First-principles data

Within HSE06@PBE, a neutral sulfur self-interstitial in trigonal SrMg2CS [P3m1, trigonal] (30-atom cell) is found to have a computed maximum gap around the Fermi energy of 1.814 eV and a computed energy gap between occupied and unoccupied states of 1.814 eV.

trigonal ordered MoS0.5Se1.5 [P3m1, trigonal] was studied in rev-vdW-DF2, where its computed maximum gap around the Fermi energy equals 0.637 eV and its computed energy gap between occupied and unoccupied states equals 0.637 eV.

Within mBJ, trigonal SnGe2Se2Te [P3m1, trigonal] is found to have a computed maximum gap around the Fermi energy of 0.631 eV and a computed energy gap between occupied and unoccupied states of 0.631 eV.

Within HSE06@PBE, NaH2As3O9 [P-1] is found to have a computed maximum gap around the Fermi energy of 4.700 eV and a computed energy gap between occupied and unoccupied states of 4.700 eV.

A freestanding sheet of SnBiSbTe4 was studied in HSE06@PBE, where its computed maximum gap around the Fermi energy equals 0.911 eV and its computed energy gap between occupied and unoccupied states equals 0.911 eV.

Within HSE06@PBE, As substituting for P in Pd3P2S8 [P-3m1] (1 in 4) is found to have a computed maximum gap around the Fermi energy of 2.526 eV and a computed energy gap between occupied and unoccupied states of 2.526 eV. Experimentally, undoped Pd3P2S8 (trigonal layered kagome, P-3m1) has a band gap of 2.0 eV (single crystal, optical transmittance).

Within DFT-PBE, silver substituting for copper in stannite Cu2ZnSnSe4 (1 in 8) is found to have a computed maximum gap around the Fermi energy of 0.458 eV and a computed energy gap between occupied and unoccupied states of 0.000 eV. In the lab, undoped Cu2ZnSnSe4 (I-4) shows a band gap of 1.0 eV (direct).

Within DFT-HSE06, a neutral As vacancy in CaMgAsBr [Pmm2] (32-atom cell) (remark: doubtful) is found to have a computed maximum gap around the Fermi energy of 0.773 eV.